{"formula": "TaGeSi", "sg": "I4mm", "case": "on the lattice of WGeSi", "xc": "PBE", "remark": "without LO-TO splitting", "ω_max(Γ) [1/cm]": 341}
{"formula": "In4Te2SeS", "sg": "No. 156", "case": "P3m1 order with 0% unlike pairs", "xc": "PET-MAD-S 1.6+D3(BJ) (machine-learned potential)", "energy relative to the P3m1 ordering with 25% unlike pairs [meV atom⁻¹]": 4.432}
{"formula": "Ga5P3As2", "sg": "No. 160", "xc": "HSE06+D3(BJ)", "calculated min. direct gap [eV]": 1.715, "lab value": "GaP0.6As0.4 (alloy, F-43m): smallest direct gap = 2.16 eV (polycrystal, 1e+17 carriers per cm³, 300 K, electroreflectance)"}
{"formula": "Cs4Au6S5", "sg": "P31m", "xc": "HSE06@PBE", "calculated min. direct gap [eV]": 3.181}
{"formula": "Hf2Se3Te", "sg": "No. 156", "xc": "r²SCAN+D3(BJ)", "cell volume per atom [Å³/atom]": 26.5}
{"formula": "TaW2MoS8", "sg": "No. 25", "xc": "rev-vdW-DF2", "remark": "doubtful: it includes the strain energy of another functional's geometry", "formation energy [eV per atom]": -1.08}
{"formula": "InGaZnO4", "sg": "No. 160", "xc": "BLYP", "cell volume per atom [Å³/atom]": 12.6}
{"formula": "ScSbSe3", "sg": "No. 160", "xc": "PET-OMAD-S+D3(BJ) (machine-learned potential)", "cell volume per atom [Å³/atom]": 23.3}
{"formula": "diamond-cubic Ge", "sg": "Fd-3m", "xc": "PBE", "remark": "without LO-TO splitting", "ω_max(Γ) [1/cm]": 276, "lab value": "highest zone-centre phonon = 301 cm⁻¹ (Raman spectroscopy)"}
{"formula": "Al4TeSeS2", "sg": "No. 42", "xc": "PBE", "formation energy [eV per atom]": -0.47}
{"formula": "Zn3CdSn2O8", "sg": "No. 6", "case": "-3.6% uniaxial strain along [001], other dimensions held", "xc": "PBEsol", "average distance from each atom to its closest neighbor [Å]": 1.976, "minimum first-shell distance around Cd [Å]": 2.058, "maximum distance from Cd to its first-shell neighbors [Å]": 2.290}
{"formula": "Cs2CuAlI6", "sg": "No. 225", "xc": "r²SCAN+SOC", "remark": "doubtful", "DOS within ~0.2 eV of EF [states/eV per atom]": 0.071}